{"formula": "FeCo2Ga", "sg": "Fm-3m", "case": "Zr substituting for Ga, 1 in 8", "xc": "PBEsol", "near-Fermi-level density of states (DOS, window half-width ≈ 0.4 eV) [states/eV per atom]": 0.566, "spin polarisation in the vicinity of the Fermi level [%]": -22.21, "total spin moment m_s of the cell [μB]": 40.42, "largest local spin magnetic moment μ_spin [μB]": 2.827}
{"formula": "SrBiO2Br", "sg": "P21/m", "xc": "SevenNet-0 (machine-learned potential)", "mean atomic volume [A^3/atom]": 23.9, "experiment": "SrBiO2Br (Cmcm): volume = 20.88 Å³/atom (diffraction)"}
{"formula": "HfZr3P4", "sg": "P3m1", "case": "neutral P interstitial, 32-atom cell, from the pure elements", "xc": "PBEsol", "ΔE_f [eV]": 2.69}
{"formula": "Ba2Sc2O5", "sg": "Pbam", "case": "Sr replacing Ba, 1 in 8", "xc": "r2SCAN", "energy of substitution [eV]": -0.01}
{"formula": "Y8IrSi15", "sg": "P-6m2", "xc": "PBEsol", "near-Fermi-level density of states (DOS, window half-width ≈ 0.4 eV) [states/eV per atom]": 0.406}
{"formula": "Y3AlC3", "sg": "Pmma", "case": "B replacing C (next to 1 Al), 1 in 12", "xc": "PBEsol", "energy of substitution [eV]": 1.02}
{"formula": "La3Ag2Al4", "case": "(001)-oriented slab, about 8 Å thick (on the ordered crystal's own axes), with In for the outermost Al", "xc": "HSE06", "theoretical band gap [eV]": 0.00}
{"formula": "Sn3TeSe8", "sg": "R-3m", "case": "2D sheet, 1 layer", "xc": "rVV10", "CBM depth below vacuum [eV]": 5.45}
{"formula": "IrNi", "sg": "R-3m", "case": "Au replacing Ni, 1 in 16", "xc": "PBEsol", "near-Fermi-level density of states (DOS, window half-width ≈ 0.4 eV) [states/eV per atom]": 1.520}
{"formula": "TiV3C2P2(11-20) surface", "sg": "P3m1", "case": "6.1 Å film", "xc": "HSE06", "theoretical band gap [eV]": 0.00}
{"formula": "Y3PtAl3Ge2(10-10) surface", "sg": "P-62m", "case": "6.0 Å film", "xc": "HISS+SOC", "theoretical band gap [eV]": 0.00}
{"formula": "TaNb2MoAs4", "sg": "P1", "xc": "PET-MAD-S 1.6 (machine-learned potential)", "transverse wave speed c_T in a polycrystalline solid [km/s]": 3.160, "θ_D^el [K]": 405.3}
{"formula": "Y3Ag3Al8", "sg": "C2/m", "case": "Zn substituting for Al (5-fold site), 1 in 16", "xc": "r2SCAN+D3(BJ)", "near-Fermi-level density of states (DOS, window half-width ≈ 0.4 eV) [states/eV per atom]": 0.287}
{"formula": "HfZrTi2Si8", "sg": "Pmm2", "xc": "r2SCAN-L", "near-Fermi-level density of states (DOS, window half-width ≈ 0.4 eV) [states/eV per atom]": 0.279}
{"formula": "Y5S6", "sg": "C2/m", "case": "neutral H interstitial, 33-atom cell", "xc": "HISS", "near-Fermi-level density of states (DOS, window half-width ≈ 0.4 eV) [states/eV per atom]": 0.272}
{"formula": "CaPbO3", "sg": "Pnma", "case": "(100) surface, 5.9 Å film", "xc": "HSE06", "surface energy per unit area [J/m2]": 0.92}
{"formula": "Zr2Sc16As6P9S3", "sg": "P1", "case": "close pair", "xc": "HSE06", "near-Fermi-level density of states (DOS, window half-width ≈ 0.4 eV) [states/eV per atom]": 0.205}
{"formula": "Ti2TaNi2Al5", "sg": "P4/mbm", "case": "neutral Ta-on-Ni antisite, 40-atom cell", "xc": "HSE06", "near-Fermi-level density of states (DOS, window half-width ≈ 0.4 eV) [states/eV per atom]": 0.434}
{"formula": "Mg2TiAu3(101) surface", "sg": "P4/mmm", "case": "6.0 Å film", "xc": "r2SCAN", "largest local spin magnetic moment μ_spin [μB]": 0.986}
{"formula": "Mo2Se3Te", "case": "neutral vacancy on the Te sublattice in a sheet, 36-atom cell, from the pure elements", "xc": "PBEsol", "ΔE_f [eV]": 2.04}
{"formula": "BaCaZnS3", "sg": "Cmcm", "case": "neutral interstitial Ca, 36-atom cell", "xc": "LDA", "theoretical maximum bandgap in the neighbourhood of the Fermi energy [eV]": 1.954, "theoretical occupied-unoccupied gap [eV]": 0.000}
{"formula": "full-Heusler Co2MnGa", "case": "Ni replacing Ga, 12.5% Ni", "xc": "r2SCAN", "near-Fermi-level density of states (DOS, window half-width ≈ 0.4 eV) [states/eV per atom]": 0.797, "spin polarisation in the vicinity of the Fermi level [%]": -13.73, "total spin moment m_s of the cell [μB]": 41.01, "largest local spin magnetic moment μ_spin [μB]": 3.111}
{"formula": "Mg4PdZn2", "sg": "R-3m", "xc": "HSE06", "near-Fermi-level density of states (DOS, window half-width ≈ 0.4 eV) [states/eV per atom]": 0.285}
{"formula": "NbNi2Al5", "sg": "I4/mmm", "case": "(100) surface, 7.9 Å film", "xc": "EV93", "vacuum work function [eV]": 4.03}